Calculated properties

When NbY₅Zn₆ [Immm] is calculated with GGA-PBEsol, the volume is 20.4 Å³ per atom.

When CaPt₆Ti [P4/mmm] is calculated with r²SCAN, the volume is 15.9 Å³ per atom.

When ordered WS₀.₇₅Se₁.₂₅ [Pm] is calculated with rev-vdW-DF2, the volume is 19.6 Å³ per atom.

When BiIn₂LaO₆ [Pmn2₁] ((010) in-plane biaxial strain of +0.5%) is calculated with GGA-PBEsol, the volume is 13.9 Å³ per atom.

We ran GGA-PBEsol on AlAsPSb [Cm] and found that its volume is 24.0 Å³ per atom.

When AsBiPd₆ [R-3m] is calculated with MACE-MPA-0 (machine-learned potential), the volume is 16.9 Å³ per atom.

We ran PET-OMat-S (machine-learned potential) on AlBPSb [P-4m2] and found that its volume is 19.6 Å³ per atom.

We ran GGA-PBEsol on Al₄Ni₂PtTa [R3m] and found that its volume is 14.2 Å³ per atom.

When Bi2SbS2 [C2/m] (+1.5% biaxial strain in the (001) plane) is calculated with HSE06, the volume is 29.2 Å³ per atom.

When CoNi₃Ti₄ [Cm] (Cm-type order, 50% pairs of dissimilar atoms) is calculated with r²SCAN, the volume is 13.3 Å³ per atom.

When In₅N₃Sb₂ [R3m] is calculated with MACE-MPA-0 (machine-learned potential), the volume is 21.8 Å³ per atom.

We ran PET-OMat-S (machine-learned potential) on Ag₄Mg₅Tl [P4/mmm] and found that its volume is 19.7 Å³ per atom.

When SrSe2 [Pnnm] is calculated with WC, the volume is 32.6 Å³ per atom.

When O₅Sr₂Y₂ [P4/mmm] is calculated with r²SCAN, the volume is 16.9 Å³ per atom.

When PtPd3P [C2/m] (+1% biaxial strain in the (001) plane) is calculated with r²SCAN, the volume is 15.3 Å³ per atom.

We ran HISS on Mn₃Nb₂Rh [P6₃/mmc] (remark: doubtful: it relaxed to a cell whose proportions differ from the given one's by over 8%) and found that its volume is 13.5 Å³ per atom.

When Cu4Hg2SnGeTe8 [Amm2] is calculated with GGA-PBEsol, the volume is 28.8 Å³ per atom.

When As₃In₇P₂Sb₂ [R3m] (under uniaxial strain of +0.5% in the [0001] direction) is calculated with r²SCAN, the volume is 29.6 Å³ per atom.

We ran r²SCAN on AuCu₂GaTe₄ [Amm2] and found that its volume is 27.3 Å³ per atom.

We ran MACE-MPA-0 (machine-learned potential) on YZrSbO6 [P312] and found that its volume is 13.8 Å³ per atom.

We ran MACE-MPA-0 (machine-learned potential) on Fe₅GeNb₄ [P4/mmm] and found that its volume is 14.0 Å³ per atom.

We ran PET-MAD-S 1.6 (machine-learned potential) on CsH₆I [R-3m] and found that its volume is 19.3 Å³ per atom.

When CoFe₆IrTi₈ [I4/mmm] is calculated with r²SCAN+rVV10 (remark: doubtful), the volume is 13.2 Å³ per atom.

When InS [I4/mmm] (under 1.5 GPa pressure) is calculated with MACE-MPA-0 (machine-learned potential), the volume is 22.6 Å³ per atom. Measurements on InS (Pnnm) at ambient pressure find a volume of 23.29 Å³/atom (diffraction).